Computed values

- TaAlSi (P3212), (0001) surface, 9.0 Å film: rev-vdW-DF2 (remark: doubtful: it includes the strain energy of another functional's geometry) surface energy 2.23 J m-2
- SrCa2Al (P4/mmm), neutral V_Sr, 32-atom cell, from the pure elements: DFT (PBEsol) ΔE_f 0.69 eV
- Sc6NiGa2 (P-62m), neutral V_Sc (14-fold site), 27-atom cell: r2SCAN meta-GGA largest local magnetic moment (spin contribution) 0.378 Bohr magnetons
- SrCeN2 (R-3m), neutral Sr vacancy, 28-atom cell: GAM net μ_spin per cell 1.999 Bohr magnetons, largest local magnetic moment (spin contribution) 0.155 Bohr magnetons
- K2SnBr4(100) slab (C2/m), 6.2 Å film: HSEsol calculated smallest valence-to-conduction band gap at the same k-point 3.717 eV
- TaFeSi(100) slab (Pnma), 9.2 Å film: HSE06 hybrid DFT (remark: doubtful) vacuum work function 4.92 eV
- YNiF5 (C2/c), (100) surface, 8.1 Å film: r2SCAN+rVV10 (remark: not the ground state) magnetic moment per atom 0.29 μB per atom
- ordered NbNiGe0.5Si0.5(010) slab (Pmc2_1), 14.2 Å film: vdW-DF-cx vacuum work function 3.95 eV
- BaPtZn(11-20) slab (P6_3/mmc), 4.4 Å film: optPBE-vdW (remark: doubtful) vacuum work function 2.76 eV
- Fe3Ir(100) slab (Pmmn), 6.0 Å film: DFT (PBEsol) (remark: doubtful) ⟨d_NN⟩ 2.475 angstrom, film thickness t from the outermost nuclear positions 4.090 angstrom, shortest interatomic distance 2.469 angstrom
- InRhBr6 (C2): rev-vdW-DF2 average volume per atom 29.0 Å³ per atom
- Au5CuSn6(10-10) slab (P-31m), 6.4 Å film: r2SCAN meta-GGA vacuum work function 4.47 eV
- Sc2Hf3N4 (P-3m1): rev-vdW-DF2 near-Fermi-level density of states (DOS, window half-width ≈ 0.2 eV) 0.330 states/eV per atom
- ScCoIn5 (P4/mmm), Fe substituting for Co, 1 in 4: r2SCAN meta-GGA (remark: doubtful) lattice constant a 4.500 angstrom, lattice parameter c 7.316 angstrom, average bond length at the dopant site (8 nearest neighbors) 2.703 angstrom, change in average atomic volume 1.102 %
- NbB2 (P-3m1), V substituting for Nb, 1 in 18: r2SCAN meta-GGA lattice constant a 3.096 angstrom, lattice parameter c 3.312 angstrom, average bond length at the dopant site (12 nearest neighbors) 2.405 angstrom, change in average atomic volume -0.749 %
- Mg12RhIn3 (P4/mmm), Tl_In (site 2 of 2), 1 in 6: MACE-MPA-0 (machine-learned potential) substitution energy E_sub 0.15 eV
- KInTe2 (I-42d): SevenNet-0 (machine-learned potential) average volume per atom 41.7 Å³ per atom; vs experiment: KInTe2 (I4/mcm): volume 33.53 Å³/atom (diffraction)
- Hf2CuGe (P2_1/m): PET-OMat-S (machine-learned potential) Hill shear modulus 65.85 GPa, Hill-averaged Young's modulus 169.2 GPa, Poisson's ratio from the Hill-averaged bulk and shear moduli 0.285, isotropic aggregate V_P 4.371 km s⁻¹, transverse acoustic velocity v_T in polycrystalline form 2.398 km s⁻¹, Debye temperature from elastic wave velocities 304.4 K
- Pt4B(0001) slab (R-3m), 21.0 Å film: HSE06 hybrid DFT calculated band gap 0.00 eV
- Ca3La3Sn4 (Amm2), Zr substituting for La (site 1 of 2), 1 in 9: BEEF-vdW (remark: doubtful: it includes the strain energy of another functional's geometry) substitution energy E_sub 1.55 eV
- HfSnS4 (P2_1/m), sheet, 2 layers: HSE12 calculated band gap 2.50 eV
- Ta3Zn2N (P4_132), P_N, 1 in 4: vdW-DF3-opt2 substitution energy E_sub 2.97 eV
- kesterite-type Cu2ZnSnS4, Cd_Sn, 1 in 4: rev-vdW-DF2 calculated electronic gap between occupied and empty levels 0.000 eV
- Li3NbO4 (I-43m), Hf substituting for Nb, 1 in 4: HSE06 hybrid DFT calculated widest band gap in the vicinity of the Fermi level 4.928 eV, calculated electronic gap between occupied and empty levels 0.000 eV, net μ_spin per cell 1 Bohr magnetons, largest local magnetic moment (spin contribution) 0.217 Bohr magnetons
- In5GaP2As4 (P3m1), Si_Ga, 1 in 4: HSE06 hybrid DFT (remark: doubtful) net μ_spin per cell 0.000 Bohr magnetons, largest local magnetic moment (spin contribution) 0.000 Bohr magnetons
- LaScNi2Ga2(10-10) slab (P-3m1), 14.7 Å film: HSE12s (remark: doubtful: the cells may differ in a second way, such as a distortion that only some of them made, so their differences needn't come from the stated change) near-Fermi-level density of states (DOS, window half-width ≈ 0.2 eV) 0.579 states/eV per atom
- WMn2Ga (Fm-3m), neutral Mn_Ga, 32-atom cell: DFT (PBEsol) average displacement of first-nearest-neighbor atoms away from the defect site -0.057 angstrom, maximum host-atom displacement Δr_max 0.057 angstrom
- Ca4IrO6 (R-3c), Ge substituting for O, 1 in 24: r2SCAN meta-GGA net μ_spin per cell 2 Bohr magnetons, largest local magnetic moment (spin contribution) 0.447 Bohr magnetons
- ordered PbS0.2Se0.4Te0.4 (Immm), neutral Se_Pb (next to 2 S and 4 Te), 30-atom cell: HSE06 hybrid DFT (remark: doubtful: a reported test of magnetic order or of stability may not show what is said of it) average displacement of first-nearest-neighbor atoms away from the defect site -0.104 angstrom, maximum host-atom displacement Δr_max 0.405 angstrom
- D022 TiAl3, Pt_Al (site 2 of 2), 1 in 27: rev-vdW-DF2 near-Fermi-level density of states (DOS, window half-width ≈ 0.4 eV) 0.545 states/eV per atom
- Sc6IrAg5 (Immm): DFT (PBEsol) near-Fermi-level density of states (DOS, window half-width ≈ 0.4 eV) 0.831 states/eV per atom
- BaLaTe2 (R-3m), Se substituting for Te, 1 in 14: HSE06 hybrid DFT substitution energy E_sub -0.50 eV